Within HSE06 hybrid DFT, the (10-11) surface plane of hafnium ruthenium antimonide (Hf$_{2}$Ru$_{3}$Sb$_{2}$) in R3m, No. 160 (top layer Hf, then Ru, Sb, Ru, Hf and Ru, from the bulk band edges) is found to have a VBM depth below vacuum of 3.2 eV.
Within r2SCAN meta-GGA, the (010) surface plane of silver zinc phosphate (AgZnPO$_{4}$) in P2$_{1}$/c, No. 14 (top layer ZnO$_{2}$, then O, from the bulk band edges) is found to have a VBM depth below vacuum of 6.5 eV.
The (10-12) surface plane of strontium cadmium antimonide (SrCd$_{2}$Sb$_{2}$) in P-3m1, No. 164 (top layer Sb, then Cd, from the bulk band edges) was studied in HSE06 hybrid DFT, where its VBM depth below vacuum equals 4.4 eV.
The (001) surface plane of strontium copper platinum oxide (Sr$_{3}$CuPtO$_{6}$) in C2/c, No. 15 (top layer Sr, then O, from the bulk band edges) was studied in HSE06 hybrid DFT, where its VBM depth below vacuum equals 4.4 eV.
a (010)-oriented C$_{10}$H$_{18}$MnN$_{2}$O$_{8}$ surface in P2$_{1}$/c, No. 14 (top layer 2 H (out of 3 H), then CH (out of CH$_{2}$O), H, HN, CH, HO (out of CH$_{2}$O), CO, H (out of 3 H) and CO$_{2}$, from the bulk band edges) was studied in r²SCAN+rVV10, where its VBM depth below vacuum equals 3.7 eV.
Within r2SCAN meta-GGA, a (11-20)-oriented ordered Mg$_{0.5}$Zn$_{0.5}$Se$_{0.5}$S$_{0.5}$ surface in R3m, No. 160 (top layer MgZnSeS, then MgZnSeS, from the bulk band edges) is found to have a VBM depth below vacuum of 6.1 eV.
Experiment gives ZrSe2 (P-3m1) an ionisation energy of 6.12 eV (single crystal, (001) face, photoemission). Within r²SCAN+rVV10, a (0001)-oriented 1T-zirconium diselenide surface (top layer Se, then Zr, from the bulk band edges) is found to have a VBM depth below vacuum of 5.9 eV.
The (111) surface of pyrite-type OsS2 in Pa-3 (ending in 3 S over S, from the bulk band edges) was studied in r2SCAN meta-GGA, where its VBM depth below vacuum equals 6.3 eV.
Within r2SCAN meta-GGA, the (0001) surface plane of magnesium niobium oxide (Mg$_{3}$Nb$_{6}$O$_{11}$) in P-3m1, No. 164 (top layer a half layer of Mg, then Mg and 3 O, from the bulk band edges) is found to have a VBM depth below vacuum of 3.3 eV.
The (0001) surface plane of hafnium disulfide (HfS$_{2}$) in R-3m, No. 166 (top layer S, then Hf, from the bulk band edges) was studied in r²SCAN+rVV10, where its VBM depth below vacuum equals 6.6 eV.
When CaSnO3 (Pnma) is measured, the ionisation energy is 8.305 eV (film, 12 nm, in situ UPS). Within r2SCAN meta-GGA, a (001)-oriented orthorhombic calcium stannate surface (top layer 2 O, then O, from the bulk band edges) is found to have a VBM depth below vacuum of 6.8 eV.
The (001) surface plane of barium gold sulfide (BaAu$_{2}$S$_{2}$) in I4$_{1}$/amd, No. 141 (top layer a half layer of Au, then BaS$_{2}$, from the bulk band edges) was studied in r²SCAN+rVV10, where its VBM depth below vacuum equals 4.7 eV.
The (112) surface of MgB2C2 in Cmce (ending in half a plane of B4C2 over C, from the bulk band edges) was studied in r2SCAN meta-GGA, where its VBM depth below vacuum equals 4.9 eV.
The (110) surface plane of C2H7N4NaO2 in No. 62 (terminated by 2 H (out of H4N4), with H, HO (out of NaCHO2), C (out of CHN2), a half layer of H, HN2 (out of CHN2), NaCO (out of NaCHO2), H2N4 (out of H4N4) and H beneath, from the bulk band edges) was studied in r²SCAN+rVV10, where its VBM depth below vacuum equals 6.7 eV.
Within HSE06 hybrid DFT, the (10-2) surface of Rb2Mn(SO4)2·6H2O in P21/c (ending in H over H and H, from the bulk band edges) is found to have a VBM depth below vacuum of 5.8 eV.
a (010)-oriented CrVO4-type titanium(III) phosphate surface in Cmcm, No. 63 (top layer P, then 2 O and 2 O, from the bulk band edges) was studied in r²SCAN+U, where its VBM depth below vacuum equals 5.0 eV.
The (100) surface of kyawthuite (BiSbO4) in C2/c (ending in half a plane of Bi over O, from the bulk band edges) was studied in r2SCAN meta-GGA, where its VBM depth below vacuum equals 5.6 eV.
a (010)-oriented magnesium metasilicate perovskite surface (top layer O, then Si, from the bulk band edges) was studied in r2SCAN meta-GGA, where its VBM depth below vacuum equals 8.0 eV.
a (001)-oriented SrCaCu(PO$_{4}$)$_{2}$ surface in P-1, No. 2 (top layer Sr, then 2 O, from the bulk band edges) was studied in r2SCAN meta-GGA, where its VBM depth below vacuum equals 5.4 eV.
Within HSE06 hybrid DFT, the (111) surface of Mg3Nb2O8 in C2/m (ending in half a plane of O over half a plane of O and Mg, from the bulk band edges) is found to have a VBM depth below vacuum of 9.3 eV.
A (01-12) slab of barium hexafluorostannate (BaSnF6) in R-3, no. 148 (outermost layer F, subsurface F, from the bulk band edges) was studied in HSE06 hybrid DFT, where its VBM depth below vacuum equals 11.2 eV.
a (201)-oriented SbAsTe$_{3}$ surface in C2/m, No. 12 (top layer Te, then Te and As, from the bulk band edges) was studied in HSE06 hybrid DFT, where its VBM depth below vacuum equals 4.9 eV.
a (10-1)-oriented Cr(SO$_{4}$)F surface in C2/c, No. 15 (top layer O, then CrSO$_{2}$F, from the bulk band edges) was studied in HSE06 hybrid DFT, where its VBM depth below vacuum equals 9.3 eV.
Within r2SCAN meta-GGA, the (001) surface plane of Zn$_{2}$MoO$_{4}$(SeO$_{3}$) in P2$_{1}$, No. 4 (top layer OSe, then 2 O, from the bulk band edges) is found to have a VBM depth below vacuum of 7.5 eV.